Simulation summary

crystal	symmetry	system	lab value	theory	volume per atom [Å³ per atom]
C$_8$H$_4$Cr$_2$O$_8$P$_2$	Cmce	-	volume = 14.39 Å³/atom (123 K, diffraction)	rVV10	14.0
C$_7$H$_7$ClO$_4$	P-1	-	volume = 10.36 Å³/atom (120 K, diffraction)	r²SCAN+D3(BJ)	10.0
cubic lanthanum titanium trioxide	-	under 4 GPa	LaTiO3 (Pm-3m) at ambient pressure: volume = 12.05 Å³/atom (diffraction)	PBEsol	11.7
Cd4Hg2SeSTe4	C222, No. 21	(001)-plane biaxial strain: +0.5%	-	PBEsol	31.7
NbRuIrCu	Pmmm	+2.4% biaxial strain in the (001) plane	-	vdW-DF	15.4
AlGa3S4Br4	Cm	-	-	r²SCAN+D3(BJ)	25.6
LiNbIrAl	F-43m	-	-	SCAN+rVV10	14.1
CoCu$_5$Pd$_3$	Imm2	-	-	EAM (force field)	12.9
Al$_7$N$_2$P$_2$As$_3$	Cm	-	-	SevenNet-0 (machine-learned potential)	18.1
Hf3PdSi3	C2/m	-	-	PBEsol	16.4
Sn$_3$Hg$_3$Se$_2$Te$_4$	C2/m	ordering with C2/m symmetry, 33% of pairs unlike	-	PBEsol	27.3
Mg$_3$LaZr$_2$	P4/mmm	-	-	mBEEF	24.1
AuCuSb$_2$O$_2$Se$_2$	P-4m2	-	-	PBEsol	16.8
ReO3-type tungstia	-	under 10 GPa	WO3 (P21/c) at ambient pressure: volume = 13.22 Å³/atom (diffraction)	PET-OMat-S (machine-learned potential)	13.8
Li3NiO2	P42/mnm	-	-	r2SCAN	10.7
AsS$_2$	P2$_1$	-	-	vdW-DF3-opt2	21.7
MnCoSi	P-62m	-	MnCoSi (Pnma): volume = 12.34 Å³/atom (diffraction)	PBEsol	11.5
Y$_2$HfCu$_6$	P6/mmm	-	-	PBEsol	16.4
Ge$_2$SnS$_2$Te	P-3m1	-	-	r2SCAN	23.5
NbNi$_2$	P6$_3$/mmc	biaxially strained by -1% in the (0001) plane	-	r2SCAN	12.5
Co$_3$Ru	P-6m2	-	-	PBEsol	11.2
iridium disulphide	P4$_2$/mnm	-	IrS2 (Pnma): volume = 16.54 Å³/atom (diffraction)	LDA	17.1
CsTlRuBr6	F-43m	-	-	SevenNet-l3i5 (machine-learned potential)	34.3
BiN2F5	Immm	+3% biaxial strain in the (100) plane	-	PET-OMat-S+D3(BJ) (machine-learned potential)	19.8